Simulation summary

formula, space group, case, lab value, method, remark, result
ordered Sn₀.₆₂₅Si₀.₃₇₅, "Cm, no. 8", -, -, optB88-vdW, -, E_f 0.18 eV per atom
hcp Au, -, [1-100]–[0001] shear strain: +5.4%, -, DFT (r2SCAN), -, lowest zone-center optical phonon frequency (negative if imaginary) 29.69 cm^-1
NiCoK₂F₆, "P4/mmm, no. 123", -, -, MACE-MPA-0 (machine-learned potential), -, c44 33.00 GPa; Poisson's ratio (Hill) 0.266; polycrystalline longitudinal elastic wave velocity vl 5.358 km s⁻¹; transverse elastic wave velocity in the polycrystal 3.026 km s⁻¹; θD from elastic constants 416.9 K
Fe5Co2, Fmmm, +1.6% biaxial strain in the (001) plane, -, DFT (PBEsol), -, cell parameter a 2.833 angstrom; cell length b 4.025 angstrom; cell length c 27.40 angstrom; density 8.440 g/cm3; mean distance to the closest neighbouring atom 2.409 angstrom; shortest Fe–X distance (X in the first shell) 2.405 angstrom
ordered Ta₃.₅Nb₀.₅CN, "Pm, no. 6", -2.4% (010) biaxial strain, -, MACE-MPA-0 (machine-learned potential), -, energy relative to the unstrained structure 26.07 meV/atom; average in-plane stress (tensile positive) -13.41 GPa
Re₂WTaP₄, "Amm2, no. 38", -, -, AM05, -, cell volume per atom 14.2 Å^3/atom
h-BN, P63/mmc, -2.4% biaxial strain in the (0001) plane, -, DFT (r2SCAN), doubtful, hole eff. mass (directional harmonic avg.) 0.941 mₑ
Ir₂La₂I, "P6₃/mmc, no. 194", -, -, DFT (PBE), -, density 8.940 g/cm3; mean distance to the closest neighbouring atom 2.983 angstrom; cell parameter a 4.368 angstrom; cell length c 17.74 angstrom; avg. NN distance at the Ir site (3 neighbors) 2.522 angstrom
HfSiC₂, "R3m, no. 160", -, -, DFT (LDA), -, computed bandgap 1.18 eV
GaAl3, C2/m, -, -, revPBE, -, DOS within ~0.2 eV of EF 0.406 states/eV per atom
ordered Zr₀.₂₅Ti₀.₇₅Si₂, "C222, no. 21", +1% (001) biaxial strain, -, DFT (PBE), -, cell parameter a 8.477 angstrom; cell length b 8.766 angstrom; cell length c 4.867 angstrom; density 4.220 g/cm3; mean distance to the closest neighbouring atom 2.576 angstrom; shortest Ti–X distance (X in the first shell) 2.565 angstrom
AlIn₂P₂As, "P3m1, no. 156", -, -, DFT (r2SCAN), -, bulk elastic modulus 71 GPa
AlScCu₂O₄, "P2/m, no. 10", -, -, DFT (PBEsol), -, computed bandgap 2.02 eV
VLiOS, "P3m1, no. 156", -, -, DFT (PBE), doubtful, DOS within ~0.2 eV of EF 0.298 states/eV per atom
TaGeSi, "I4mm, no. 107", -, -, DFT (LDA), doubtful: it includes the strain energy of another functional's geometry, E_f -0.34 eV per atom
ordered Mg₀.₂₅Cd₀.₇₅O, "P3m1, no. 156", +0.5% [0001] uniaxial strain, -, DFT (LDA), doubtful: the gap is so narrow that the bands may be crossed or inverted, computed Eg^dir 0.060 eV
CuAgCl₂, "R-3m, no. 166", external pressure of 4 GPa, -, PET-OMat-S (machine-learned potential), -, cell volume per atom 17.8 Å^3/atom
ordered ZrS₁.₅Te₀.₅, "Pmn2₁, no. 31", -1% (010) biaxial strain, -, rev-vdW-DF2, -, energy relative to the unstrained structure 2.313 meV/atom; average in-plane stress (tensile positive) -1.488 GPa
Co₇Mo₃Nb₃, "R3m, no. 160", -, -, DFT (LDA), -, cell parameter a 4.711 angstrom; cell length c 25.21 angstrom; density 10.07 g/cm3; mean distance to the closest neighbouring atom 2.445 angstrom; shortest Mo–X distance (X in the first shell) 2.416 angstrom; d_max from Mo to its first coordination shell 2.989 angstrom
rock-salt HfC, -, -, bulk modulus = 241 GPa (298 K), DFT (LDA), -, bulk elastic modulus 268 GPa
C, "Fmmm, no. 69", +1% [100] uniaxial strain, "C (Fmmm): highest zone-centre phonon = 1584 cm⁻¹ (nanostructure, Raman)", rev-vdW-DF2, without LO-TO splitting, highest optical phonon frequency at Γ 1542 cm^-1
cubic perovskite TiMgO₃, -, -, -, SCAN, doubtful, hole eff. mass (directional harmonic avg.) 1.380 mₑ
Nb2SeTe3, P3m1, -, -, PBE+rVV10L, -, E_f -0.53 eV per atom
ordered Ga₀.₅Al₁.₅O₃, "R3, no. 146", -, "Ga0.5Al1.5O3 (alloy, R-3c): band gap = 7.88 eV (film, XPS energy-loss onset)", HSE06@PBE, -, computed Eg^dir 6.692 eV